Simulation summary

compound, symmetry, system, method, remark, result, experimental value
hafnium titanium nitride Hf3Ti4N7, "Immm, #71", +1.2% shear deformation between [100] and [010], DFT (PBE), -, mean density of states in a window of roughly ±0.4 eV centred on EF 0.390 states/eV per atom; strain energy per atom 0.693 meV/atom; shearing stress 1.751 GPa, -
calcium zirconium iridium silicide CaZrIr6Si4, "P6/mmm, #191", at 9 GPa, DFT-LDA, -, mean density of states in a window of roughly ±0.4 eV centred on EF 0.344 states/eV per atom, -
GeSi5C5Sn, "P3m1, #156", -, DFT (r2SCAN), -, mean density of states in a window of roughly ±0.4 eV centred on EF 0.144 states/eV per atom, -
SbB5N6, "P3m1, #156", -, GFN1-xTB (tight binding), -, mean density of states in a window of roughly ±0.4 eV centred on EF 0.232 states/eV per atom, -
Nb2S3Se, P-6m2, -, GFN1-xTB (tight binding), -, mean density of states in a window of roughly ±0.4 eV centred on EF 1.026 states/eV per atom, -
PdNi2GeSi2, "P4mm, #99", at 4 GPa, DFT (PBE), -, mean density of states in a window of roughly ±0.4 eV centred on EF 0.289 states/eV per atom, -
tantalum vanadium oxide TaVO5, "Cmmm, #65", at 6 GPa, DFT (PBEsol), -, mean density of states in a window of roughly ±0.4 eV centred on EF 0.126 states/eV per atom, -
manganese iridium rhodium silicide Mn4Ir3RhSi4, "Pm, #6", uniaxial strain ε = -2.4% along [010], DFT (PBE), -, mean density of states in a window of roughly ±0.4 eV centred on EF 0.526 states/eV per atom; spin polarization ratio near the Fermi energy -15.94 %; maximum spin magnetic moment on a single atom 3.373 μ_B; strain energy per atom 4.413 meV/atom; uniaxial stress σ (positive in tension) -4.098 GPa, -
MnTe, Cmcm, +2.4% uniaxial strain along [010], rev-vdW-DF2, -, mean density of states in a window of roughly ±0.4 eV centred on EF 0.722 states/eV per atom; maximum spin magnetic moment on a single atom 3.432 μ_B, "unstrained MnTe (P63/mmc): ordered moment 4.62 μB (single crystal, for Mn, 2 K, single-crystal neutron diffraction)"
lanthanum iron phosphide LaFe4P12, "Im-3, #204", (001)-plane biaxial strain: -1%, vdW-DF2, doubtful, mean density of states in a window of roughly ±0.4 eV centred on EF 0.288 states/eV per atom, -
ordered Ta0.25Nb0.75O2, "Cmmm, #65", +3.6% shear deformation between [010] and [100], DFT (r2SCAN), -, mean density of states in a window of roughly ±0.4 eV centred on EF 0.345 states/eV per atom; strain energy per atom 2.187 meV/atom; shearing stress 1.665 GPa, -
niobium titanium oxide NbTiO4, "Pmn21, #31", constrained to the NbWO4 lattice, DFT (PBEsol), -, mean density of states in a window of roughly ±0.4 eV centred on EF 0.245 states/eV per atom, -
GeBiGa3Te7, P3m1, +1.5% biaxial strain in the (0001) plane, r²SCAN+rVV10, "doubtful: the average over energy may be far from the value at the Fermi level itself, and can even change the other way", mean density of states in a window of roughly ±0.4 eV centred on EF 0.297 states/eV per atom, -
intermetallic Sc5Pb3, "P63/mcm, #193", -, DFT (PBE), -, mean density of states in a window of roughly ±0.4 eV centred on EF 0.781 states/eV per atom, -
TaNbCo3Ga, P-6m2, -1.6% uniaxial strain along [0001], DFT (r2SCAN), -, mean density of states in a window of roughly ±0.4 eV centred on EF 1.159 states/eV per atom, -
Cu8SbAs3, Amm2, -, DFT (PBE), -, mean density of states in a window of roughly ±0.4 eV centred on EF 0.331 states/eV per atom, -